Calculated properties

formula  symmetry  case  functional  remark  result  experiment
ordered Ti0.5Zr0.5N  P-6m2  -  PBE  -  density 6.380 g/cm^3; mean nearest-neighbour (NN) spacing 2.198 Å; unit cell dimension a 3.076 Å; c 5.308 Å; ⟨d⟩ from the Ti site to its 6 NNs 2.178 Å  -
zinc-blende CdS  -  -  PBEsol  -  density 4.831 g/cm^3; mean nearest-neighbour (NN) spacing 2.526 Å; unit cell dimension a 5.835 Å; ⟨d⟩ from the S site to its 4 NNs 2.526 Å  density = 4.82 g/cm³ (cubic), a = 5.833 Å (zincblende)
TiPtSSe3  P3m1  -  PBE+D3(BJ)  -  density 7.035 g/cm^3; mean nearest-neighbour (NN) spacing 2.494 Å; unit cell dimension a 3.603 Å; c 10.75 Å; ⟨d⟩ from the Ti site to its 6 NNs 2.520 Å  -
Nb2WCN2  Imm2  -  PBE  -  density 10.46 g/cm^3; mean nearest-neighbour (NN) spacing 2.208 Å; unit cell dimension a 5.738 Å; b-axis length 8.865 Å; c 5.113 Å  -
Sc2MoN2O2  P-6m2  -  PBEsol  -  density 4.899 g/cm^3; mean nearest-neighbour (NN) spacing 2.087 Å; unit cell dimension a 3.220 Å; c 9.281 Å; ⟨d⟩ from the Sc site to its 6 NNs 2.251 Å  -
rock-salt LaSe  Fm-3m  -  PBE  -  density 6.364 g/cm^3; mean nearest-neighbour (NN) spacing 3.052 Å; unit cell dimension a 6.104 Å; ⟨d⟩ from the Se site to its 6 NNs 3.052 Å  a = 6.067 Å (NaCl type (B1), powder, synchrotron x-ray diffraction)
AlN  F-43m  -  PBE  -  density 3.189 g/cm^3; mean nearest-neighbour (NN) spacing 1.907 Å; unit cell dimension a 4.403 Å; ⟨d⟩ from the Al site to its 4 NNs 1.907 Å  a = 4.38 Å (zincblende, 298 K); AlN (P63mc): density = 3.3 g/cm³ (ceramic, AlN > 97%)
CoSi  P6_3/mmc  -  PBEsol  -  density 6.007 g/cm^3; mean nearest-neighbour (NN) spacing 2.296 Å; unit cell dimension a 3.342 Å; c 4.973 Å; minimum nearest-neighbour distance for Co 2.296 Å  CoSi (B20, P213): density = 6.5 g/cm³
Nb3V3Fe2  R3m  -  PBE  -  density 7.911 g/cm^3; mean nearest-neighbour (NN) spacing 2.594 Å; unit cell dimension a 4.316 Å; c 21.21 Å; ⟨d⟩ from the Fe site to its 14 NNs 2.821 Å  -
CaZnRh4O8  F-43m  -  PBE  -  density 6.298 g/cm^3; mean nearest-neighbour (NN) spacing 2.067 Å; unit cell dimension a 8.795 Å; ⟨d⟩ from the Ca site to its 4 NNs 2.192 Å  -
Sr2TiSnO6  Fm-3m  -1.6% uniaxial deformation along [110]  PBE  -  density 5.628 g/cm^3; mean nearest-neighbour (NN) spacing 2.133 Å; min. O–1NN distance 1.948 Å; longest O–X distance (X = first-shell neighbor) 2.068 Å; strain averaged over the two transverse directions 0.426 %  -
Ga4P2AsSb  R3m  -  PBE  -  density 4.697 g/cm^3; mean nearest-neighbour (NN) spacing 2.439 Å; unit cell dimension a 4.063 Å; c 39.87 Å; ⟨d⟩ from the Ga site to its 4 NNs 2.492 Å  -
TiCo3  I4/mmm  -  PBE  -  density 7.900 g/cm^3; mean nearest-neighbour (NN) spacing 2.542 Å; unit cell dimension a 3.595 Å; c 7.308 Å; ⟨d⟩ from the Ti site to its 12 NNs 2.556 Å  -
Al3BP3Sb  P3m1  -  PBEsol  -  density 3.185 g/cm^3; mean nearest-neighbour (NN) spacing 2.312 Å; unit cell dimension a 3.783 Å; c 12.89 Å; ⟨d⟩ from the Al site to its 4 NNs 2.396 Å  -
IrSi  Pm-3m  -  PBEsol  -  density 13.88 g/cm^3; mean nearest-neighbour (NN) spacing 2.577 Å; unit cell dimension a 2.976 Å; ⟨d⟩ from the Ir site to its 8 NNs 2.577 Å  IrSi (Pnma): density = 13.1 g/cm³
CoNiB2  Pmn2_1  -  PBEsol  -  density 7.506 g/cm^3; mean nearest-neighbour (NN) spacing 1.943 Å; unit cell dimension a 2.971 Å; b-axis length 5.346 Å; c 3.879 Å; ⟨d⟩ from the Co site to its 7 NNs 2.092 Å  -
La2TiGaO6  P4/mmm  -  PBEsol  -  density 6.930 g/cm^3; mean nearest-neighbour (NN) spacing 2.096 Å; unit cell dimension a 3.887 Å; c 7.793 Å; ⟨d⟩ from the Ga site to its 6 NNs 1.938 Å  -
Ba3WSe6  Fm-3m  -  PBE  -  density 5.312 g/cm^3; mean nearest-neighbour (NN) spacing 2.833 Å; unit cell dimension a 11.02 Å; average distance from the Se site to its first coordination shell 2.503 Å  -
AuSb4  Ccce  -  r²SCAN  -  density 8.236 g/cm^3; mean nearest-neighbour (NN) spacing 2.779 Å; unit cell dimension a 6.404 Å; b-axis length 12.91 Å; c 6.672 Å; ⟨d⟩ from the Sb site to its 4 NNs 3.016 Å  -
SiC  P3m1  -  PBEsol  -  density 3.192 g/cm^3; mean nearest-neighbour (NN) spacing 1.804 Å; unit cell dimension a 2.718 Å; c 9.785 Å; ⟨d⟩ from the C site to its 4 NNs 1.692 Å  SiC (mixed 4H and 6H, P63mc): density = 3.21 g/cm³ (ceramic, sintered with 1.5 wt% C added, about 0.6 wt% O in powder)
Li3Sb  Fm-3m  -  PBEsol  -  density 3.461 g/cm^3; mean nearest-neighbour (NN) spacing 2.811 Å; unit cell dimension a 6.492 Å; ⟨d⟩ from the Sb site to its 8 NNs 2.811 Å  density = 3.34 g/cm³ (β, BiF3 type, X-ray density), a = 6.572 Å (β, BiF3 type, low-temperature phase, below 923 K)
LuYAl2O6  R32  +1% biaxial strain in the (10-10) plane  PBEsol  doubtful: the cells may differ in a second way, such as a distortion that only some of them made, so their differences needn't come from the stated change  density 6.820 g/cm^3; mean nearest-neighbour (NN) spacing 1.949 Å; min. Al–1NN distance 1.870 Å; longest Al–X distance (X = first-shell neighbor) 1.913 Å; out-of-plane strain ε⊥ for the (10-10) orientation -0.859 %  -
Cd3HgZn2Se6  Cm  -  r²SCAN  -  density 5.884 g/cm^3; mean nearest-neighbour (NN) spacing 2.540 Å; unit cell dimension a 15.70 Å; b-axis length 4.216 Å; c 10.12 Å; β angle of the conventional unit cell 105.8 °  -
In4Ga3As7  R3m  R3m ordered phase, 14% dissimilar pairs  PBE  -  density 5.217 g/cm^3; mean nearest-neighbour (NN) spacing 2.570 Å; unit cell dimension a 4.246 Å; c 72.97 Å  -
Sn6C5Ge  P3m1  -  LDA  -  density 6.879 g/cm^3; mean nearest-neighbour (NN) spacing 2.197 Å; unit cell dimension a 3.574 Å; c 18.43 Å; average distance from the Sn site to its first coordination shell 2.175 Å  -
InGaSb2  F-43m  -  PBE  -  density 5.334 g/cm^3; mean nearest-neighbour (NN) spacing 2.752 Å; unit cell dimension a 12.87 Å  -
ordered Cd0.5Zn0.5Te  R3m  -  PBE  -  density 5.480 g/cm^3; mean nearest-neighbour (NN) spacing 2.726 Å; unit cell dimension a 4.518 Å; c 22.27 Å; ⟨d⟩ from the Cd site to its 4 NNs 2.830 Å  -
Ce3In  Pm-3m  +1.5% equibiaxial strain in (110)  PBEsol  -  density 8.393 g/cm^3; mean nearest-neighbour (NN) spacing 3.297 Å; min. In–1NN distance 3.297 Å; longest In–X distance (X = first-shell neighbor) 3.370 Å; out-of-plane strain ε⊥ for the (110) orientation -0.704 %  -
NiAg3  I4/mmm  -  PBE  -  density 9.915 g/cm^3; mean nearest-neighbour (NN) spacing 2.821 Å; unit cell dimension a 4.024 Å; c 7.907 Å; ⟨d⟩ from the Ag site to its 12 NNs 2.829 Å  -
LiAlFe4Se8  F-43m  -  PBEsol  -  density 5.790 g/cm^3; mean nearest-neighbour (NN) spacing 2.371 Å; unit cell dimension a 10.07 Å; ⟨d⟩ from the Fe site to its 6 NNs 2.393 Å  -
Fe2PtPd  Pmmm  -  PBE  -  density 12.32 g/cm^3; mean nearest-neighbour (NN) spacing 2.687 Å; unit cell dimension a 2.717 Å; b-axis length 3.764 Å; c 5.445 Å; ⟨d⟩ from the Fe site to its 12 NNs 2.700 Å  -
Sn2CO6  C222  -  PBE  -  density 3.789 g/cm^3; mean nearest-neighbour (NN) spacing 1.641 Å; unit cell dimension a 5.465 Å; b-axis length 9.142 Å; c 6.059 Å; ⟨d⟩ from the Sn site to its 4 NNs 1.950 Å  -